With r2SCAN, we obtain for SiC [C2/m, No. 12] (-2.4% uniaxial deformation along [100]) (remark: without LO-TO splitting) a highest zone-center phonon frequency of 974 cm⁻¹. When unstrained SiC (3C (zinc blende), F-43m) is measured, the highest zone-centre phonon is 797.5 cm⁻¹ (292 K, FTIR reflectance).
With PBEsol, we obtain for PdO2F [C2221] (on the lattice of NiO2F) (remark: without LO-TO splitting) a highest zone-center phonon frequency of 1032 cm⁻¹.
Calculations on Cd3ZnTe4 [Amm2] (-3% uniaxial strain along [100]) with PBE0-1/3 (remark: without LO-TO splitting) yield a highest zone-center phonon frequency of 165 cm⁻¹.
Calculations on CdHg5S4Te2 [P3m1, No. 156] with r2SCAN (remark: without LO-TO splitting) yield a highest zone-center phonon frequency of 273 cm⁻¹.
With PBEsol, we obtain for Ra3Sr3Se2O4 [P-1, No. 2] (remark: without LO-TO splitting) a highest zone-center phonon frequency of 412 cm⁻¹.
Calculations on Na2AgAuS2 [P-6m2, No. 187] with HSE06 (remark: without LO-TO splitting) yield a highest zone-center phonon frequency of 225 cm⁻¹.
With SevenNet-0 (machine-learned potential), we obtain for post-aragonite SrCO3 [Pmmn] (remark: without LO-TO splitting) a highest zone-center phonon frequency of 1468 cm⁻¹. When SrCO3 (Pnma) is measured, the highest zone-centre phonon is 1546 cm⁻¹ (298 K, Raman spectroscopy).
With B3LYP, we obtain for ordered Na0.5Cs0.5LaTe2 [P2/m, No. 10] (keeping the NaLa2TlTe4 lattice) (remark: without LO-TO splitting) a highest zone-center phonon frequency of 152 cm⁻¹.
Calculations on HfZr2S2Se4 [P3m1] (+1.5% biaxial strain in the (0001) plane, other dimensions held) with r2SCAN+D3(BJ) (remark: without LO-TO splitting) yield a highest zone-center phonon frequency of 312 cm⁻¹.
With r2SCAN, we obtain for RbO2Cl [Cmcm, No. 63] (remark: without LO-TO splitting) a highest zone-center phonon frequency of 829 cm⁻¹.
Calculations on LiCaCoH6 [F-43m] (+2% biaxial strain in the (110) plane) with PBEsol (remark: without LO-TO splitting) yield a highest zone-center phonon frequency of 1879 cm⁻¹.
Calculations on Cr3Si [Fm-3m, No. 225] (-0.8% uniaxial deformation along [001]) with r2SCAN (remark: doubtful; without LO-TO splitting) yield a highest zone-center phonon frequency of 362 cm⁻¹.
Calculations on SrAg2PbS4 [I-42m, No. 121] (-0.75% uniaxial deformation along [100]) with PBEsol (remark: without LO-TO splitting) yield a highest zone-center phonon frequency of 322 cm⁻¹.
Calculations on CsAgMgTe2 [I-4m2, No. 119] (keeping the CsAgCdTe2 lattice) with PBEsol (remark: without LO-TO splitting) yield a highest zone-center phonon frequency of 250 cm⁻¹.
Calculations on Mg3BAsO3 [P63/mmc, No. 194] with PET-OMAD-S+D3(BJ) (machine-learned potential) (remark: without LO-TO splitting) yield a highest zone-center phonon frequency of 1413 cm⁻¹.
Calculations on YInSc2Al2N6 [Cm, No. 8] (strained +4.5% in shear between [001] and [010]) with r2SCAN (remark: without LO-TO splitting) yield a highest zone-center phonon frequency of 688 cm⁻¹.
Calculations on LaRu2Si2N [I4/mmm, No. 139] (+3% strain along [110], no Poisson relaxation) with PET-OMat-S (machine-learned potential) (remark: without LO-TO splitting) yield a highest zone-center phonon frequency of 922 cm⁻¹.
With PBEsol, we obtain for AuReO4 [I-4, No. 82] (remark: without LO-TO splitting) a highest zone-center phonon frequency of 914 cm⁻¹.
Calculations on NiCuTe [F-43m, No. 216] (-2% equibiaxial strain in (001)) with r2SCAN (remark: without LO-TO splitting) yield a highest zone-center phonon frequency of 224 cm⁻¹.
With r2SCAN, we obtain for In2GaAl3Sb6 [P-4m2, No. 115] (remark: without LO-TO splitting) a highest zone-center phonon frequency of 325 cm⁻¹.
With r2SCAN+rVV10, we obtain for GaS [R-3m, No. 166] (remark: without LO-TO splitting) a highest zone-center phonon frequency of 369 cm⁻¹. As measured, GaS (3R rhombohedral R-3m) has a highest zone-centre phonon of 362 cm⁻¹ (film, Raman).
With r2SCAN, we obtain for TiO2 [Pna21, No. 33] (+1% uniaxial deformation along [010]) (remark: without LO-TO splitting) a highest zone-center phonon frequency of 1009 cm⁻¹. Measurements on unstrained TiO2 (rutile, P42/mnm) find a highest zone-centre phonon of 826 cm⁻¹ (Raman-active B2g mode).
With GFN1-xTB (tight binding), we obtain for SnGe5 [P3m1, No. 156] (4.5 GPa) (remark: without LO-TO splitting) a highest zone-center phonon frequency of 275 cm⁻¹.
With r2SCAN+rVV10, we obtain for BiIn2SbTe6 [Pm, No. 6] (remark: without LO-TO splitting) a highest zone-center phonon frequency of 162 cm⁻¹.
Calculations on ordered Cs0.5Rb0.5AuO2 [Amm2, No. 38] (3 GPa) with r2SCAN (remark: without LO-TO splitting) yield a highest zone-center phonon frequency of 624 cm⁻¹.
With PET-OMAD-S (machine-learned potential), we obtain for In3Ga2N4As [R3m] (+2.25% uniaxial strain along [0001]) (remark: without LO-TO splitting) a highest zone-center phonon frequency of 632 cm⁻¹.
Calculations on Hf2ZnN [P63/mmc] (at 6 GPa) with PBEsol (remark: without LO-TO splitting) yield a highest zone-center phonon frequency of 579 cm⁻¹.
With rVV10, we obtain for ordered TlOCl0.5I0.5 [Pmm2, No. 25] (+3.6% equibiaxial strain in (001), other strain components zero) (remark: without LO-TO splitting) a highest zone-center phonon frequency of 445 cm⁻¹.
With r2SCAN, we obtain for Ca2SnO4 [Pbam, No. 55] (-3% equibiaxial strain in (001)) (remark: without LO-TO splitting) a highest zone-center phonon frequency of 652 cm⁻¹.
With r2SCAN, we obtain for IrIn6 [P4/mmm, No. 123] (+1.5% equibiaxial strain in (110)) (remark: without LO-TO splitting) a highest zone-center phonon frequency of 160 cm⁻¹.
With r2SCAN, we obtain for InGa3N3As [P3m1, No. 156] (keeping the InAl3N3As lattice) (remark: without LO-TO splitting) a highest zone-center phonon frequency of 666 cm⁻¹.
With r2SCAN, we obtain for ordered Mg0.5Hg0.5Se0.75Te0.25 [R3m, No. 160] (remark: without LO-TO splitting) a highest zone-center phonon frequency of 312 cm⁻¹.